Simulation summary

DFT-HSE06 predicts that Ag2CaGe (space group Fm-3m) (remark: without LO-TO splitting) has a top optical phonon of 205 cm-1.
DFT-PBEsol predicts that Co4RuNiAl2 (space group Cmmm) has a volume of 11 Å³/atom.
r²SCAN+SOC gives Lu2ZnSi2 (space group Immm) (remark: doubtful: it includes the strain energy of another functional's geometry) an energy of formation of -0.7 eV/atom.
DFT-HSE06 gives Cs2RbCrF6 (space group Fm-3m) a shear modulus (Hill average) of 14.69 GPa, a Young's modulus (Hill average) of 38.54 GPa, an elastic constant C11 of 68.73 GPa, an elastic constant C12 of 16.71 GPa, an elastic constant C44 of 9.83 GPa and a largest spin moment on one atom of 2.588 μB.
Measurements on SiO2 (P3121) find a volume of 12.56 Å³/atom (diffraction). non-SCC DFTB (tight binding) gives alpha-quartz SiO2 (space group P3121) a volume of 12 Å³/atom.
r²SCAN+rVV10 gives Cu3In2Sn3 (space group R-3m) an energy of formation of 0.3 eV/atom.
optB88-vdW predicts that Mo2NbW5 (space group Cmmm) has a calculated band gap of 0.0 eV.
EAM (force field) gives Ti4TaAl5 (space group P4/mmm) (remark: doubtful: it relaxed to a cell whose proportions differ from the given one's by over 8%) a volume of 17 Å³/atom.
DFT-PBEsol predicts that Ni3Bi (space group I4/mmm) has an elastic constant C13 of 140.9 GPa, an elastic constant C33 of 193.5 GPa, an elastic constant C44 of 40.32 GPa, a Poisson's ratio (Hill average) of 0.388, a longitudinal speed of sound in a polycrystal of 4.229 km/s and a transverse speed of sound in a polycrystal of 1.812 km/s.
DFT (LDA) predicts that Cu3Se2 (space group R32) (+3.6% biaxial strain in (0001), no Poisson relaxation) has a density of states within about 0.2 eV of the Fermi level of 0.837 states/eV per atom.
DFT-PBEsol predicts that YInC3N6 (space group Cm) has an onset of strong absorption (10 per μm) of 3.046 eV, a reflectance at 589 nm of 20.30 %, a refractive index at 589 nm of 2.639, an extinction coefficient at 589 nm of 0.054, a refractive index at 193 nm of 2.099 and an extinction coefficient at 193 nm of 1.719.
Stillinger-Weber (force field) gives Hg2SeTe (space group P-4m2) a volume of 31 Å³/atom.
r²SCAN+rVV10 gives RuCo2NiPtAl5 (space group Amm2) a volume of 12 Å³/atom.
rev-vdW-DF2 gives InBiSb2S3Te3 (space group Cm) (100% unlike-species pairs, Cm ordering) a median energy of the optical transitions of 1.933 eV and an energy relative to the Pm order of -5.491 meV/atom.
vdW-DF-cx predicts that Hf4Ni3Zn (space group P4/mmm) has a volume of 16 Å³/atom.
DFT (LDA) gives C12H8AgN5O3 (space group C2) (external pressure of 4 GPa) a calculated smallest direct gap of 1.243 eV.
PBEsol+SOC predicts that CsNiIrCl6 (space group P312) (remark: doubtful) has a hole mass (harmonic mean over directions) of 7.276 m_e.
SevenNet-l3i5 (machine-learned potential) predicts that AgTlO2 (space group R-3m) (remark: without LO-TO splitting) has a top optical phonon of 524 cm-1.
MS2 predicts that TaZnGa2 (space group P4/mmm) (lattice fixed to that of TaZnAl2) (remark: doubtful) has a mean Fermi velocity of 6.125 10⁵ m/s.
PET-OMat-S (machine-learned potential) gives MoAgCl6 (space group R-3) (+1% uniaxial strain along [1-100]) an energy relative to the unstrained cell of 0.093 meV/atom and a uniaxial stress, positive in tension of 0.110 GPa.
DFT-HSE06 gives VPt3 (space group Pmmn) a density of states within about 0.2 eV of the Fermi level of 0.433 states/eV per atom.
DFT (LDA) gives CuCo5 (space group Cmmm) ((100) in-plane biaxial strain of +2.25%) a net moment of 1.3 μB/atom.
Experimentally, unstrained RuSi0.5Ge0.5 (alloy, P213) has a band gap of 0.2 eV (electrical transport). DFT-r2SCAN gives Ru2SiGe (space group P21) (lattice fixed to that of Fe2SiGe) a calculated band gap of 0.2 eV.
r²SCAN+SOC gives Sc5NbRu8In2 (space group P2/m) (remark: doubtful: it includes the strain energy of another functional's geometry) an energy of formation of -0.5 eV/atom.
In experiments on CsPbI3 (Pnma), the bulk modulus is 27.7 GPa (orthorhombic Pnma, 298 K, synchrotron XRD). DFT-PBEsol gives γ-caesium lead iodide (space group Pnma) a bulk modulus of 13 GPa.
DFT-r2SCAN predicts that Y2NiGe6 (space group Amm2) has an energy of formation of -0.6 eV/atom.
DFT-PBEsol predicts that Co4Ru3Al (space group Cm) has a density of states within about 0.2 eV of the Fermi level of 1.166 states/eV per atom, a spin polarisation near the Fermi level of -19.70 % and a largest spin moment on one atom of 1.441 μB.
DFT-PBEsol gives GdIn2 (space group P6/mmm) a net moment of 2.4 μB/atom.
PET-OMAD-S (machine-learned potential) predicts that Zn4C (space group Pm-3m) (remark: without LO-TO splitting) has a top optical phonon of 513 cm-1.
revTPSS predicts that Ta3NbRu4 (space group I4/mmm) (under uniaxial strain of +0.8% in the [110] direction) has a calculated band gap of 0.0 eV.
In experiments on unstrained AgGaS2 (I-42d), the band gap is 2.58 eV. SCAN gives chalcopyrite AgGaS2 (space group I-42d) (+3.6% biaxial strain in the (100) plane) a calculated smallest direct gap of 1.335 eV.
DFT-PBEsol predicts that TaWCo6 (space group Pmm2) has a net moment of 0.3 μB/atom.